First-principles data

1. TiW2Mo4Al [R3m], R3m atomic arrangement with 75% mixed pairs: optB88-vdW near-Fermi-level density of states (DOS, window half-width ≈ 0.4 eV) 0.849 states/eV per atom
2. C5H4N2O3S2 [P-1]: HSE06+D3(BJ) formation enthalpy -0.4 eV atom⁻¹
3. Nb2Fe2In [P4/mbm]: MACE-MPA-0 (machine-learned potential) K0 142 GPa
4. C4H4N2O3 [P-1], under 3 GPa pressure: r²SCAN+D3(BJ) volume 8 A^3/atom; vs observed: C4H4N2O3 (P-1) at ambient pressure: volume = 9.08 Å³/atom (150 K, diffraction)
5. FeCu2 [Fmmm], (001)-plane biaxial strain: -0.75%: MACE-MPA-0 (machine-learned potential) (remark: not the ground state) volume 12 A^3/atom
6. Fe4Pt2Au3 [Imm2]: EAM (force field) (remark: without LO-TO splitting) ω_max(Γ) 252 cm^-1
7. Fe3Mo [Pm-3n]: DFT-PBEsol volume 12 A^3/atom
8. Fe8GaC4 [I4/m]: DFT-PBEsol formation enthalpy 0.0 eV atom⁻¹
9. In3PAs2 [P-3m1]: DFT-PBEsol volume 22 A^3/atom
10. Cu4SnO5 [I4/m]: MACE-MPA-0 (machine-learned potential) (remark: without LO-TO splitting) ω_max(Γ) 683 cm^-1
11. C2CdN2 [P42/mnm]: HSE06+D3 volume 19 A^3/atom
12. TiV2CrC4 [R3m], (0001)-plane biaxial strain: -0.75%: DFT-r2SCAN calculated bandgap energy 0.0 eV
13. NaCuZrTe3 [Cmcm]: WC (remark: doubtful: it includes the strain energy of another functional's geometry) formation enthalpy -0.7 eV atom⁻¹
14. SrCaAg2O4 [C2/c]: PBEsol+D3(BJ) (remark: doubtful: it includes the strain energy of another functional's geometry) formation enthalpy -1.8 eV atom⁻¹
15. RbAuF6 [R-3]: GW (G0W0 from r²SCAN) calculated bandgap energy 6.7 eV
16. LuNiGa5 [P4/mmm]: SevenNet-0 (machine-learned potential) lowest q = 0 optical phonon frequency ν_opt (minus sign if imaginary) 48.95 cm^-1
17. Co4FePtNi12 [P-1]: HSE12 magnetization M 1.2 Bohr magnetons per atom
18. CuP2MoSe6 [C2]: rev-vdW-DF2 largest atomic spin magnetic moment 2.048 μ_B
19. Bi2O2Se [I4/mmm], +0.75% uniaxial strain parallel to [100]: DFT-r2SCAN (remark: doubtful: the result may have an error that comes from the set-up or the analysis) me* 0.18 m_e; vs observed: unstrained Bi2O2Se (body-centred tetragonal, I4/mmm): electron mass = 0.14 m_e (single crystal, in the basal plane, 10 K, ARPES)
20. Zn3SiS2F6 [P-3m1]: r²SCAN+D3(BJ) (remark: doubtful) hole conductivity effective mass (directional harmonic mean) 2.990 m_e
21. C6H12 [P21/c], under 3 GPa pressure: vdW-DF-cx calculated bandgap energy 7.0 eV
22. In2BiS [P4/mmm]: optB86b-vdW volume 27 A^3/atom
23. Hg2GaBi5 [Cm]: DFT-PBEsol average of the 8 shortest interatomic distances from the Ga site 3.202 Å
24. FeCo3N [Pm-3m]: HSE12 magnetization M 1.6 Bohr magnetons per atom